First-principles data

Task: estimate the GW (G₀W₀@r2SCAN) result for Al6TeO12 (R-3).
Answer: computed minimum vertical band gap 6.402 eV

Task: estimate the DFT-LDA result for ScGa3O6 (P-6m2) (remark: doubtful: it includes the strain energy of another functional's geometry).
Answer: enthalpy of formation -2.45 eV/atom

Q: What does LAK give for BaZrO3 (R-3c) (remark: doubtful: it includes the strain energy of another functional's geometry)?
A: The enthalpy of formation is -3.66 eV/atom.
Measurements on BaZrO3 (Pm-3m) find a formation enthalpy of -1780 kJ/mol (298 K, Barin's thermochemical tables).

Task: estimate the r2SCAN+rVV10 result for ordered HgSn0.5Si0.5As2 (I-4).
Answer: V/N 25.9 Å³/atom

Task: estimate the HSE06+D3(BJ) result for indium oxychloride (Pmmn).
Answer: V/N 18.9 Å³/atom

Task: estimate the DFT (PBEsol) result for PrNiSi (P4/nmm).
Answer: electronic density of states near the Fermi level (within about 0.2 eV) 2.459 states/eV per atom, spin polarisation of the electronic states near the Fermi level 72.31 % and maximum local spin moment 2.034 Bohr magnetons

Q: What does GFN1-xTB (tight binding) give for zinc-blende aluminum arsenide (biaxial ε_∥ = +1%, (111) plane)?
A: The V/N is 22.0 Å³/atom.
Measurements on unstrained AlAs (F-43m) find a volume of 22.67 Å³/atom (diffraction).

Task: estimate the r2SCAN meta-GGA result for Zr3S3SeTe2 (Cm) (biaxial ε_∥ = +3%, (001) plane).
Answer: computed electronic band gap 0.23 eV

Task: estimate the r2SCAN meta-GGA result for MgCd2WO6 (R3) (at 5 GPa).
Answer: cell parameter a 5.383 angstrom, c lattice constant 13.41 angstrom, theoretical density 7.833 g/cc, average nearest-neighbour interatomic distance 1.982 angstrom, minimum first-shell coordination distance d_min of W 1.915 angstrom and maximum distance from W to its first-shell neighbors 1.916 angstrom

Task: estimate the DFT (PBEsol) result for NaRhS2 (P-3m1).
Answer: electron effective mass m* 0.35 m_e

Task: estimate the DFT-LDA result for BaCuZn2 (R-3m).
Answer: electronic density of states near the Fermi level (within about 0.2 eV) 0.661 states/eV per atom and ⟨v_F⟩ 5.172 10⁵ m/s

Task: estimate the rVV10 result for Hf3S5Se (Cm).
Answer: lowest zone-center optical phonon frequency (negative if imaginary) 49.90 cm⁻¹

Task: estimate the DFT (PBEsol) result for Ag5Pd (R32).
Answer: V/N 16.3 Å³/atom

Task: estimate the r2SCAN meta-GGA result for RuIr2Si2 (P-3m1).
Answer: room-temperature resistivity 11.6 uOhm cm

Task: estimate the HSE06 hybrid DFT result for ZrPtSi2 (R-3m).
Answer: electronic density of states near the Fermi level (within about 0.2 eV) 0.144 states/eV per atom, Hill shear modulus 63.92 GPa, Young's modulus (Voigt–Reuss–Hill average) 169.7 GPa, elastic modulus C11 302.6 GPa, elastic modulus C12 153.0 GPa and elastic modulus C13 116.0 GPa

Task: estimate the r2SCAN meta-GGA result for ordered SnGe1.5Si0.5N4 (R3m) (+1.5% [0001] uniaxial strain).
Answer: strain averaged over the two transverse directions -0.254 %

Task: estimate the DFT (PBEsol) result for Mo6B3C (Amm2) (-1.5% biaxial strain in the (001) plane).
Answer: lowest zone-center optical phonon frequency (negative if imaginary) 132.9 cm⁻¹

Q: What does DFT (PBEsol) give for Sr4PbS5 (I4/mmm)?
A: The hole effective mass (harmonic mean over directions) is 0.224 m_e, the Hill shear modulus is 33.07 GPa, the Young's modulus (Voigt–Reuss–Hill average) is 82.53 GPa, the elastic modulus C11 is 97.96 GPa and the elastic modulus C12 is 47.58 GPa.

Q: What does MACE-MPA-0 (machine-learned potential) give for NaGeH (P21/m)?
A: The V/N is 17.9 Å³/atom.

Q: What does DFT (PBEsol) give for ordered Ba0.5Sr0.5Ag2GeSi (Amm2) (remark: without LO-TO splitting)?
A: The highest optical phonon frequency at Γ is 315 cm⁻¹.

Q: What does HSE12s give for TiNi6Si4 (P-6m2)?
A: The electronic density of states near the Fermi level (within about 0.4 eV) is 0.358 states/eV per atom.

Q: What does MS1 give for SrTiSi2O7 (Cmcm)?
A: The computed minimum vertical band gap is 4.379 eV.

Q: What does r2SCAN+SOC give for BaPt4Ga (F-43m)?
A: The enthalpy of formation is -0.46 eV/atom.

Q: What does r2SCAN meta-GGA give for Mg2NBr (R-3m)?
A: The theoretical density is 3.901 g/cc, the average nearest-neighbour interatomic distance is 2.351 angstrom, the cell parameter a is 3.363 angstrom, the c lattice constant is 18.59 angstrom and the average Mg-site bond length (3 nearest neighbors) is 2.179 angstrom.